Compound, Space group, Case, Method, Remark, Result, lab value
hexagonal CoIrMn2Ge2, "P-6m2, hexagonal", -, PBEsol, -, lowest optical phonon at the zone centre (negative if imaginary) 41.39 cm⁻¹, -
CoSi2, -, "(110) thin film, about 11 Å thick, with Cu for the outermost Si", PBEsol, -, net magnetic moment 0.05 μB per atom, -
orthorhombic BiOI, "Pnma, orthorhombic", -, PBEsol, -, volume 24.9 Å³ per atom, "BiOI (P4/nmm): volume = 24.34 Å³/atom (295 K, diffraction)"
zincblende AlN, -, "neutral interstitial N (N_i), 54-atom cell", PBEsol, -, calculated widest gap near the Fermi level 1.065 eV; calculated gap between filled and empty levels 0.699 eV, "undoped AlN (zincblende, F-43m): band gap = 5.4 eV (0 K)"
cubic YB6, "Pm-3m, cubic", "neutral missing Y atom (v_Y), 28-atom cell, Y-rich", SCAN, doubtful: it includes the strain energy of another functional's geometry, formation energy 2.94 eV, -
K2TlBi3S6, C2/m, -, MACE-MPA-0 (machine-learned potential), -, formation energy -0.69 eV per atom, -
trigonal MoTiN2, "P3m1, trigonal", -, r²SCAN+rVV10, -, density of states within about 0.4 eV of the Fermi level 0.491 states/eV per atom, -
orthorhombic ZrSSe(110) surface, "Imma, orthorhombic", 10.7 Å film, HSE06@PBE, -, ionization potential 6.27 eV, -